DFT results

FrRuF6 (R-3m, No. 166), (11-20) surface plane, 12.2 Å thick film | DFT (PBEsol) | E_vac − E_CBM 6.39 eV
Cd2B2O5 (P-1, No. 2) | r2SCAN+D4 | theoretical largest energy gap near the Fermi level 3.168 eV | theoretical gap between the highest occupied and lowest unoccupied levels 3.168 eV
Pt2Ni3CuAl6 (Cm, No. 8), Co dopant on a Pt site (CoPt) (next to 8 Al, 1 Cu, 4 Ni and 1 Pt), 1-in-6 replacement | r2SCAN+rVV10 | substitution energy 1.09 eV
SnS (I4/m, No. 87), (100) surface plane, 5.5 Å thick film | HISS | theoretical direct band gap 2.277 eV [experiment: bulk SnS (alpha-SnS, orthorhombic Pnma): smallest direct gap = 1.3 eV (single crystal, 300 K, spectroscopic ellipsometry)]
La3Ni2N3P2 (I4/mmm), (100) surface, 3.8 Å film | r2SCAN meta-GGA | surface energy γ 1.21 J m-2
Mo3Re2S10 (Cm, No. 8) | rVV10 | formation enthalpy -0.73 eV atom⁻¹
Ru5Rh4Pt (Pm), neutral Ru vacancy (site 4 of 5), 40-atom cell, from the pure elements | SevenNet-l3i5 (machine-learned potential) | defect formation enthalpy ΔHf 1.13 eV
Pd5AuIn3 (P6_3/mcm, No. 193), Zn dopant on a Pd site (ZnPd) (14-fold site), 1-in-20 replacement | TM (remark: doubtful: it includes the strain energy of another functional's geometry) | substitution energy 0.04 eV
L12 AuCu3, Zn dopant on a Cu site (ZnCu), 1-in-24 replacement | DFT-LDA (remark: doubtful: it includes the strain energy of another functional's geometry) | substitution energy -0.50 eV
Ca2Cu4PtGe3 (C222, No. 21), Al dopant on a Ge site (AlGe) (4-fold site), 1-in-9 replacement | r2SCAN+SOC | N(E) within ~0.4 eV of EF 0.382 states/eV per atom
KGeO6I (P312, No. 149), neutral interstitial O (O_i), 27-atom supercell | HSE06 hybrid DFT | theoretical largest energy gap near the Fermi level 3.592 eV | theoretical gap between the highest occupied and lowest unoccupied levels 3.592 eV
YSc2Pd4In (R-3m, No. 166), (10-10) surface plane, 4.0 Å thick film | MACE-MPA-0 (machine-learned potential) | surface energy γ 1.12 J m-2
In5Ga2PSb6 (Cm, No. 8), neutral Ga-site vacancy (VGa) (site 1 of 2), 42-atom supercell | PBEsol+D3 | theoretical gap between the highest occupied and lowest unoccupied levels 0.000 eV
CrB-type ScSi (Cmcm, No. 63), (100) surface plane, 4.0 Å thick film | r2SCAN meta-GGA | WF 4.09 eV
Hf2ZrAgN (P4/mmm), neutral Hf-on-Zr antisite, 30-atom cell | r2SCAN+SOC | N(E) within ~0.4 eV of EF 0.489 states/eV per atom
InAl3N3P (Pm, No. 6) | rMS-RPBEl | theoretical gap between the highest occupied and lowest unoccupied levels 0.087 eV
RbNaCdO2 (C2/c, No. 15) | DFT (PBEsol) | transverse elastic wave velocity in the polycrystal 1.550 km/s | Debye temperature from elastic constants 199.9 K
CaMg2Al2N4 (Cm), neutral Al vacancy (site 2 of 2), 27-atom cell | r2SCAN meta-GGA | total spin magnetic moment of the cell 3 Bohr magnetons | largest local spin magnetic moment μ_spin 0.590 Bohr magnetons
Ge2SnSiO8 (P-1, No. 2) | WC | CBM effective mass 0.25 m0
TaSe2, Sb dopant on a Ta site (SbTa) in a sheet, 1-in-12 replacement | HSE06 hybrid DFT (remark: doubtful) | WF 5.69 eV
Ti3NbC2N2 (Cmmm, No. 65), neutral N on the C site (NC), 32-site supercell, all Δμ = 0 relative to the elemental phases | HSE06 hybrid DFT (remark: doubtful: it includes the strain energy of another functional's geometry) | defect formation enthalpy ΔHf -1.22 eV
Fe8N, (101) surface slab, thickness ≈ 8 Å, Mn substituted for the outermost Fe | DFT (PBEsol) | N(E) within ~0.2 eV of EF 0.918 states/eV per atom | spin polarization around the Fermi energy -13.39 %
TiMnSb (P4/nmm, No. 129) | r2SCAN meta-GGA (remark: doubtful: it includes the strain energy of another functional's geometry) | formation enthalpy -0.23 eV atom⁻¹
Ge5Si9C2 (Pm), In substituting for Si (site 4 of 9), 1 in 18 | HSE06 hybrid DFT | theoretical gap between the highest occupied and lowest unoccupied levels 0.000 eV